We ran r2SCAN+D4 on HgSH [P2_1/c, monoclinic] and found that its theoretical least direct gap is 2.27 eV. When GeAs4Se8 [F-43m, cubic] is calculated with AMSET (on r2SCAN's bands), the mobility of electrons in the cell is 207.2 cm²/(V s) and the mobility of holes in the cell is 42.0 cm²/(V s). We ran r2SCAN meta-GGA on Hf2Mn [Fd-3m, cubic] and found that its volume is 19 Å³ per atom. We ran r2SCAN meta-GGA on a (1 0 0)-oriented surface of Mg2AsN3 [Cmc2_1, orthorhombic] and found that its surface energy is 1.5 J/m². We ran r2SCAN+rVV10 on Ca2GaSbS5 [Pnma, orthorhombic] and found that its theoretical least direct gap is 2.19 eV. We ran diffusion Monte Carlo on cohesion (with LDA's fixed nodes) on cubic perovskite strontium metasilicate and found that its cohesive energy by diffusion Monte Carlo is 5.97 eV per atom. We ran optB86b-vdW on HfHg [P4/nmm, tetragonal] and found that its theoretical band gap is 0.0 eV. When ScCo2Al [Fm-3m] (double counting: fixed, bands: r2scan, kelvin: 600) is calculated with r2SCAN+DMFT at 600 K with a fixed double counting, paramagnetic, the paramagnet's gap by DMFT is 0.0 eV, the mass enhancement by DMFT is 1.20, the electronic heat capacity coefficient γ by DMFT, per formula unit is 1.2 mJ/(mol K²), the paramagnet's largest lasting local moment along one axis by DMFT is 0.04 μB and the largest instantaneous local moment along one axis by DMFT is 1.34 μB. We ran r2SCAN meta-GGA on Na5Ni9O16 [P2/m, monoclinic] and found that its density is 5.01 g/cm³, its energy above competing phases is 29 meV/atom, its cohesive energy is 4.37 eV/atom and its states at Fermi level is 0.12 per eV per atom. We ran r2SCAN+rVV10 on WTeSe [C2/m, monoclinic] and found that its magnetic moment is 0.0 μB per atom. When strontium manganese pyrophosphate [P2_1/c, monoclinic] is calculated with r2SCAN+U, the largest atomic moment is 4.17 μB, the magnetisation is 0.00 T and the lead of parallel spins over the best other order is -1 meV per magnetic atom. We ran PBEsol+DMFT at 600 K with a fixed double counting, paramagnetic on Sc4FeAl3 [P4/mmm, tetragonal] and found that its paramagnet's gap by DMFT is 0.0 eV, its mass enhancement by DMFT is 1.10, its electronic heat capacity coefficient γ by DMFT, per formula unit is 9.4 mJ/(mol K²), its largest instantaneous local moment along one axis by DMFT is 1.73 μB and its paramagnet's largest lasting local moment along one axis by DMFT is 0.30 μB. Experimentally, CaFeO3 (P21/c) has an ordered moment of 3.5 μB (for Fe, the larger of two sites' moments, by neutron diffraction). When monoclinic calcium ferrate(IV) is calculated with HSE06 hybrid DFT, the largest atomic moment is 3.85 μB and the magnetisation is 0.88 T. When Ni7Si [Fm-3m, cubic] is calculated with r2SCAN meta-GGA, the magnetic moment is 0.5 μB per atom. We ran r2SCAN meta-GGA on CaAg2GeSe4 [P-42m] and found that its volume is 28 Å³ per atom. When Cu2SiS3 [Cmc2_1, orthorhombic] is calculated with r2SCAN+rVV10, the shear modulus is 40 GPa and the Young's modulus is 104 GPa.